DFT results

HSE predicts that a (11-20)-cut slab of NiPd (approx. thickness 8 Å, Pt instead of the outermost Pd) has a theoretical band gap of 0.00 eV.
HSE06+D3(BJ) gives MoTa4S3Se7 (R3m) an electronic density of states near the Fermi level (within about 0.4 eV) of 0.444 states/eV per atom.
mBEEF predicts that Cd at the Pd position (Cd_Pd) in AlAuPd2 (P4/mmm) (1 out of 16) (remark: doubtful: it includes the strain energy of another functional's geometry) has a substitution energy of 1.32 eV.
GGA-PBEsol predicts that Ni3Ag2CuO6 (C2/m) (remark: doubtful: it relaxed to a cell whose proportions differ from the given one's by over 8%) has an electronic density of states near the Fermi level (within about 0.4 eV) of 0.486 states/eV per atom, a spin polarisation of the electronic states near the Fermi level of 52.48 %, a max. atomic spin moment m_s of 0.703 Bohr magnetons and an energy of mixing ΔE_mix (reference states: CuNiO2 and AgNiO2, both in space group R-3m) of 8.156 meV/atom.
r²SCAN predicts that CdCu2GeSe3Te (Cm) has a theoretical largest E_g near the Fermi energy of 0.255 eV and a theoretical energy gap between occupied and unoccupied states of 0.117 eV.
SOGGA gives a (001)-oriented surface of Co2Sc5 (C2/c) (15.8 Å slab) an electronic density of states near the Fermi level (within about 0.2 eV) of 1.128 states/eV per atom.
vdW-DF-cx gives a neutral Ni-on-W antisite (Ni_W) in NiRuMoW (Pmmm) (32-site supercell) an electronic density of states near the Fermi level (within about 0.4 eV) of 0.744 states/eV per atom.
DFT-LDA gives Mg3Rh3In (R-3m) an electronic density of states near the Fermi level (within about 0.4 eV) of 0.307 states/eV per atom.
r²SCAN predicts that a (010)-oriented surface of Pt2KCsO4 (Amm2) (5.1 Å slab) (remark: doubtful) has an electronic density of states near the Fermi level (within about 0.2 eV) of 0.502 states/eV per atom.
HSE gives Ga2CdSiAs4 (I-42m) a stiffness matrix element C44 of 54.22 GPa, a VRH Poisson's ratio of 0.252, a longitudinal wave velocity of the polycrystalline aggregate of 4.956 km/s, a v_t (polycrystal) of 2.853 km/s and a Debye temperature derived from elastic moduli of 329.8 K.
LDA+U gives Hf2FePtSb2 (I-42d) a theoretical lowest direct bandgap of 1.280 eV.
HSE06+D3 predicts that a 2D slab of ZrBrCl (P21/m) (2L) has a theoretical band gap of 1.00 eV.
GGA-PBEsol predicts that a (100)-oriented surface of Au3Hf2 (P4/nmm) (7.0 Å slab) has an electron work function of 4.07 eV.
SOGGA gives Au substituting for Pt in Mn2PtNi5 (Pbam) (1 in 4) (remark: doubtful: it includes the strain energy of another functional's geometry) a substitution energy of 0.65 eV.
GGA-PBEsol gives a (11-20)-oriented surface of Al2BP2As (P3m1) (7.4 Å slab) a specific surface energy of 0.87 J m-2.
GGA-PBEsol predicts that In at the Si position (In_Si) in Rh5Ge2Si (Pbam) (1 out of 4) has an electronic density of states near the Fermi level (within about 0.4 eV) of 0.542 states/eV per atom.
WC gives a (010)-oriented surface of WSrBa2O6 (C2/m) (12.0 Å slab) an electron affinity χ of 1.57 eV.
HSE predicts that Ga4BiTi7N4 (Cm) (near configuration) (remark: doubtful: it includes the strain energy of another functional's geometry) has an E(pair) − E(isolated defects) of -3.560 eV.
BLYP gives Br at the Se position (Br_Se) in Sc5SeS4 (R-3m) (1 out of 4) an electronic density of states near the Fermi level (within about 0.4 eV) of 0.571 states/eV per atom.
HSE predicts that the (100) surface of Cu2InFeSe4 (I-42m) (14.1 Å film) (remark: doubtful: this k-mesh is coarse for a metal) has an electron work function of 5.44 eV.
GGA-PBEsol predicts that Hg2MgTe3 (Cmc21) has a hole effective mass m_h* harmonically averaged over directions of 0.108 m₀, a VRH shear modulus G of 12.47 GPa, a Young's modulus (Voigt–Reuss–Hill average) of 33.82 GPa, a VRH Poisson's ratio of 0.356 and a longitudinal wave velocity of the polycrystalline aggregate of 2.920 km/s.
GFN1-xTB (tight binding) gives h-BN a cell volume per atom of 9.3 Å³ per atom. When BN (P63/mmc) is measured, the volume is 9.04 Å³/atom (diffraction).
r²SCAN gives a neutral N vacancy (V_N) (site 1 of 3) in Ga2In3N5 (Imm2) (30-site supercell) a theoretical largest E_g near the Fermi energy of 1.468 eV and a theoretical energy gap between occupied and unoccupied states of 0.000 eV.
r2SCAN+D3(BJ) predicts that a neutral S-on-Se antisite (site 5 of 5) in Hf2TaSSe5 (P3m1) (36-atom cell) has a mean outward displacement of first-shell atoms from the defect site of -0.025 angstrom and a largest displacement of a host atom of 0.026 angstrom.